DFT results

According to r2SCAN, interstitial H in SrMg6Zn3 (space group P21/m) has a H–host binding energy for a single guest atom of 0.24 eV, an effective volume of one added hydrogen atom of 1.5 Å3 and a change in total magnetic moment of the cell on adding one H atom of 0.00 μB.

According to r²SCAN+rVV10, the tungsten molybdenum selenide W2MoSe6 (space group P6_3/mcm, #193) has a volume per atom of 21.0 A^3/atom.

At the r2SCAN level, the cobalt gold germanide Co3Au6Ge5 (space group P-31m, #162) shows a volume per atom of 16.3 A^3/atom.

At the r2SCAN level, SnB4O7 (space group P2/c, #13) shows a ⟨γ⟩_Wulff of 0.25 J m⁻², a fractional area of the dominant set of symmetry-equivalent faces on the Wulff polyhedron of 49 %, a flatness of the minimum-surface-energy crystal shape of 2.53, an elongation of the crystal's equilibrium form of 1.13, an equilibrium crystal shape (ECS) sphericity Ψ of 0.76 and an E_f of a 5 nm nanoparticle of -2.293 eV atom⁻¹.

At the r²SCAN+rVV10 level, the lithium phosphide LiP3 (space group Pmn2_1, #31) shows a net magnetization of 0.00 μ_B/atom.

According to r2SCAN, WMn3B4 (space group Pm) has a ρ of 8.98 g/cm³, a decomposition energy (negative if stable) of 16 meV atom⁻¹, an E_coh of 5.74 eV atom⁻¹ and an electronic density of states at the Fermi level N(EF) of 0.23 per eV per atom.

At the r2SCAN level, Zn17ScLa17GeSi18 (space group Pm, #6) shows a net magnetization of 0.00 μ_B/atom.

According to HSE06, Ga2Mg3BaGe2O10Cl2 (space group P2_1/m, #11) has a calculated Eg of 5.61 eV.

According to r²SCAN+rVV10, chalcopyrite ZnSnAs2 (space group I-42d) has a formation enthalpy of -0.25 eV atom⁻¹. In the lab, it shows a formation enthalpy of -58.6 kJ/mol.

According to r²SCAN+rVV10, Cu2CdSnTe3S (space group Cm) has a formation enthalpy of -0.29 eV atom⁻¹.

According to r2SCAN, the calcium magnesium oxide CaMgO2 (space group Pmmn, #59) has a bulk modulus of 136 GPa.

According to r2SCAN, TiLaClF6 (space group P6_3/mmc, #194) has a ρ of 3.78 g/cm³, a decomposition energy (negative if stable) of -13 meV atom⁻¹ and an E_coh of 5.49 eV atom⁻¹.

According to r²SCAN+rVV10, the (0001) surface of 2H-TaS2 (space group P63/mmc) has a work function Φ of 6.00 eV. Experimentally, TaS2 (P63/mmc) has a work function of 5.6 eV.

According to the study of a defect (r²SCAN, against HSE06's band edges, with one trapped carrier's self-interaction removed), a calcium atom occupying a dysprosium lattice site in dysprosium yttrium selenide Dy3YSe6 (space group R-3, #148) has an energy of formation of the defect with the Fermi energy at the gap centre, in the growth limit that favours it of -0.25 eV.

According to r2SCAN, a (01-14) slab of yttrium cadmium gallium germanide Y3Cd2Ga4Ge2 (space group P-3m1, #164) has an E_surf of 0.87 J m⁻².

At the r2SCAN level, the chromium titanium sulfide Cr3TiS6 (space group P-31c, #163) shows a volume per atom of 17.9 A^3/atom.

According to r2SCAN, NbMo6S8 (space group P1) has a net magnetization of 0.00 μ_B/atom.

According to r2SCAN, Y3NbO7 (space group C2221) has a ρ of 5.35 g/cm³, a decomposition energy (negative if stable) of 7 meV atom⁻¹ and an E_coh of 7.14 eV atom⁻¹.

According to r2SCAN, the gadolinium nickel hafnium oxide Gd4NiHf2O12 (space group P-1, #2) has a net magnetization of 0.00 μ_B/atom.

At the r²SCAN+rVV10 level, a (0001) slab of indium tantalum sulfide InTa3S6 (space group R32, #155) shows an E_surf of 0.25 J m⁻².

According to r²SCAN+rVV10, Cd3Si2Se6 (space group P-31c, #163) has a modulus of rigidity (G) of 20 GPa and an E of 53 GPa.

According to r2SCAN, the (211) surface of Sr2GaTaO6 (space group I4/m) (remark: may be polar) has an E_surf of 1.89 J m⁻².

According to r²SCAN+rVV10, Cu2SiSe3 (space group Cmc2_1, #36) has a net magnetization of 0.00 μ_B/atom.

At the r2SCAN level, Cu3AsSeS3 (space group Cm) shows a modulus of rigidity (G) of 33 GPa and an E of 86 GPa.